Simulation summary

| compound | space group | functional | remark | top zone-centre optical mode [cm⁻¹] | measured |
|---|---|---|---|---|---|
| Na2O7S2 | P-1 | DFT (r2SCAN) | without LO-TO splitting | 1299 | - |
| calcium yttrium arsenide (Ca3YAs3) | P213 | DFT (r2SCAN) | without LO-TO splitting | 232 | - |
| Ag3O8P2Rh | C2/m | DFT (r2SCAN) | has imaginary modes; without LO-TO splitting | 1100 | - |
| ordered Mg0.5Cd0.5Te0.25Se0.75 | C2 | r2SCAN+rVV10 | without LO-TO splitting | 291 | - |
| lanthanum zinc oxide (La2ZnO4) | C2/m | DFT (r2SCAN) | has imaginary modes; without LO-TO splitting | 665 | - |
| Ba2La2CoTe2O12 | R-3 | r2SCAN+U | without LO-TO splitting | 715 | - |
| 2H-AgInO2 | - | DFT (r2SCAN) | without LO-TO splitting | 648 | AgInO2 (3-layer polytype, R-3m): highest zone-centre phonon 614 cm⁻¹ (powder, Raman) |
| sodium chromium fluoride (Na3CrF6) | P21/c | r2SCAN+U | without LO-TO splitting | 560 | - |